Calculated properties

NiP2O6 (space group C2/m), on the lattice of NiV2O6 by r2SCAN (remark: doubtful: it relaxed to a cell whose proportions differ from the given one's by over 8%) → maximum local spin moment 1.725 μ_B
V3SnO8 (space group Immm) by HSEsol → maximum local spin moment 0.888 μ_B
rhombohedral F6 Ni1 Sn1 (space group R-3), -2% uniaxial strain along [0001] by vdW-DF-C09 (remark: doubtful: it relaxed to a cell whose proportions differ from the given one's by over 8%) → maximum local spin moment 1.661 μ_B, energy difference ΔE with respect to the unstrained lattice 0.875 meV atom⁻¹, uniaxial stress (tension positive) -1.144 GPa
rhombohedral Cd1 Cr1 F6 (space group R-3), on the lattice of ZnCrF6 by HSE06 → maximum local spin moment 1.726 μ_B
hexagonal B2 Co3 Ho1 (space group P6/mmm) by LDA+U → maximum local spin moment 3.946 μ_B; vs measured: B2 Co3 Ho1 (phase not stated): ordered moment = 5.08 μB (for Ho, 4.5 K, neutron diffraction)
cubic Ag1 Cl6 Fr2 Mo1 (space group Fm-3m), on the lattice of Fr2MoAgBr6 by PBEsol+SOC → maximum local spin moment 2.527 μ_B, max. abs. orbital moment on a single atom 0.091 μ_B
hexagonal CsVCl3 (space group P63/mmc) by HSE06 (remark: not the ground state) → maximum local spin moment 2.643 μ_B; vs measured: ordered moment = 1.97 μB (for V, neutron diffraction)
Cu2CoCrO4 (space group C2/m), +2.4% biaxial strain in the (001) plane, other dimensions held by HISS → maximum local spin moment 2.627 μ_B, energy difference ΔE with respect to the unstrained lattice 13.85 meV atom⁻¹, average in-plane normal stress (+ tensile, − compressive) 8.615 GPa
tetragonal Fe1 I4 Li1 (space group I-4) by PBEsol+U → maximum local spin moment 3.821 μ_B
rhombohedral Ba2 La1 O6 Ru1 (space group R-3), -2% uniaxial strain along [11-20] by r2SCAN (remark: not the ground state) → maximum local spin moment 1.815 μ_B, energy difference ΔE with respect to the unstrained lattice 0.475 meV atom⁻¹, uniaxial stress (tension positive) -1.126 GPa; vs measured: unstrained Ba2 La1 O6 Ru1 (P-1): ordered moment = 1.96 μB (powder, for Ru, neutron diffraction)
orthorhombic iron(II) oxide (FeO) (space group Cmcm) by r2SCAN → maximum local spin moment 3.410 μ_B; vs measured: FeO (Fm-3m): ordered moment = 4.03 μB (for Fe, for the composition Fe₀.₉₉O, at 8 K, by neutron diffraction, on a powder)
orthorhombic iron tetrafluoride (FeF<sub>4</sub>) (space group Cmmm), +0.75% uniaxial strain along [100] by MS0 (remark: not the ground state) → maximum local spin moment 3.292 μ_B